crystal & symmetry & case & method & remark & result & observed \\
\hline
hexagonal dinickel phosphide & - & (11$\bar{2}$1) facet, terminated by 2 P over 2 Ni and, on the other side, terminated by NiP over Ni & r²SCAN & - & average surface energy of the two slab faces 1.06 J/m2; average tensile surface stress (τ$_{11}$ + τ$_{22}$)/2 3.3 N/m & - \\
delafossite AgScO2 & R-3m & N on O's site & r2SCAN with HSE06 band edges & - & ZPL (e⁻ capture at q = 0) 2.36 eV; relaxation energy for electron capture in charge state 0 0.72 eV; average phonon energy for electron capture in charge state 0 54 meV; lower bound to the Huang-Rhys S factor for electron capture at a centre in charge state 0 13.4; classical barrier for electron capture by multiphonon emission at a center of charge 0 0.93 eV; E$_{em}$ (radiative e⁻ capture, initial charge 0) 1.64 eV & - \\
Ag$_{2}$GeTeS$_{2}$ & Imm2 & missing Ag atom (v$_\text{Ag}$) & DD-RSH-CAM & - & acceptor level (-/0) above E$_{v}$ 0.03 eV; acceptor level (-/0) below E$_{c}$ 1.23 eV & - \\
ZnAlCrS$_{4}$ & Imma & (110) facet, terminated by a half layer of Zn over 2 S, from the bulk band edges & r²SCAN & - & valence band maximum below the vacuum level 6.42 eV & - \\
Ti$_{6}$Sn$_{2}$P & P$\bar{6}$2m & (10$\bar{1}$0) facet, terminated by Ti over Sn & r²SCAN & - & workfunction 4.20 eV & - \\
defect chalcopyrite CdAl2Te4 & I-4 & Si on Al's site, site 2b at 0 0 0.5 & r2SCAN+rVV10 with HSE06 band edges & - & number of unpaired electrons per defect of charge +1 0.00; number of unpaired electrons per defect of charge 0 1; number of unpaired electrons per defect of charge -1 0.00 & - \\
Al3BC3 & P63cm & Be on B's site, site 4b at 1/3 2/3 0.26, in the growth that favours it most & r2SCAN with HSE06 band edges & - & midgap formation energy 0.72 eV & - \\
wolframite-type magnesium molybdate & - & substitutional Cl impurity at the O site (Cl$_\text{O}$), Wyckoff position 4g (0.28, 0.39, 0.06), chemical potential limit giving the lowest defect formation energy & r2SCAN with HSE06 band edges & further charges may be stable & E$_{f}$(q = +1, E$_{F}$ = E$_{VBM}$) -1.32 eV; E$_{f}$(q = 0, E$_{F}$ = E$_{VBM}$) 1.73 eV & - \\
CdI2-type germanium diiodide & P$\bar{3}$m1 & (0001) facet, terminated by I over Ge & r2SCAN+rVV10 & - & E$_{cleav}$ 14.5 meV Å⁻²; mean tensile surface stress (τ$_{11}$ + τ$_{22}$)/2 0.0 N/m & - \\
Bi$_{2}$S$_{6}$O$_{21}$ & P$\bar{1}$ & missing O atom (v$_\text{O}$), Wyckoff 2i, x = 0.23, y = 0.7, z = 0.03, growth conditions giving the defect its lowest formation energy & r2SCAN with HSE06 band edges & further charges may be stable & midgap formation energy 0.22 eV & - \\
TlEuS$_{2}$ & R$\bar{3}$m & neutral missing Tl atom (v$_\text{Tl}$), Tl-rich regime & r2SCAN+rVV10 & - & E$_{f}$ (unrelaxed) 2.11 eV; change in total magnetic moment 0.0 Bohr magnetons & - \\
alpha-lithium orthoborate & - & O self-interstitial (O$_\text{i}$), in the growth limit that most favours this defect & r2SCAN with HSE06 band edges & further charges may be stable & E$_{f}$(q = +1, E$_{F}$ = E$_{VBM}$) 1.98 eV; E$_{f}$(q = 0, E$_{F}$ = E$_{VBM}$) 2.64 eV; E$_{f}$(q = -1, E$_{F}$ = E$_{VBM}$) 5.89 eV; E$_{f}$(q = -2, E$_{F}$ = E$_{VBM}$) 8.98 eV & - \\
Zr$_{0.267}$Hf$_{0.733}$S$_{3}$ & P2$_{1}$/m & random alloy & HSE06 & - & calculated SOC-corrected band gap 1.96 eV; calculated smallest direct gap 2.02 eV; calculated band gap bowing parameter 0.06 eV & - \\
FeTi$_{4}$S$_{8}$ & C2/m & - & r²SCAN & - & cell volume per atom 18.0 Å3/atom & volume = 17.82 Å³/atom (diffraction) \\
V$_{7}$Al$_{45}$ & C2/m & (100) facet, terminated by 2 Al over Al & r²SCAN & - & workfunction 4.53 eV & - \\
delta-bismuth triborate & - & missing O atom (v$_\text{O}$), 4a site at (0.21, 0.31, 0.54) & HSE06 & further charges may be stable & transition level (0/2+) above E$_{v}$ 3.48 eV; transition level (0/2+) below E$_{c}$ 1.89 eV; transition level (2-/0) above E$_{v}$ 4.66 eV; transition level (2-/0) below E$_{c}$ 0.71 eV & - \\
C$_{12}$H$_{8}$N$_{4}$S$_{4}$Zn & C2/c & (110) facet, terminated by H over S (out of CS), S, C (out of CS), S and C & r2SCAN+rVV10 & - & mean tensile surface stress (τ$_{11}$ + τ$_{22}$)/2 0.1 N/m & - \\
Ca$_{4}$V$_{2}$O$_{9}$ & P$\bar{3}$c1 & (10$\bar{1}$0) facet, terminated by 2 Ca over O & r²SCAN & - & mean tensile surface stress (τ$_{11}$ + τ$_{22}$)/2 -1.0 N/m & - \\
Cd2Ge2As3P & C2 & (11-1) surface, ending in As over Ge, from the bulk band edges & r2SCAN+rVV10 & - & EA 4.66 eV & - \\
niocalite (Ca$_{7}$NbSi$_{4}$O$_{17}$F) & - & missing O atom (v$_\text{O}$), 2a site at (0.64, 0.27, 0.18) & HSE06 & further charges may be stable & double donor level (+/2+) above E$_{v}$ 3.36 eV; double donor level (+/2+) below E$_{c}$ 2.23 eV; donor level (0/+) above E$_{v}$ 4.32 eV; donor level (0/+) below E$_{c}$ 1.27 eV & - \\
La2GaN3 & C2/c & neutral N vacancy, site 4e at 0 0.6 0.25, N-rich & r²SCAN & - & E$_{f}$ (unrelaxed) 3.03 eV; change in total magnetic moment 1 Bohr magnetons & - \\
Sc6GeTe5 & C2/m & (010) surface, ending in Te over Te and 2 Sc & r²SCAN & - & perpendicular relaxation of the outermost tellurium atoms away from the slab's central plane 0.08 angstrom & - \\
Heusler ScPd$_{2}$Ga & - & (111) facet, terminated by Sc over Pd & r²SCAN & - & workfunction 2.74 eV & - \\
Ta$_{3}$Te$_{4}$ & C2/m & (100) facet, terminated by a half layer of Ta over Te & r²SCAN & - & workfunction 4.52 eV & - \\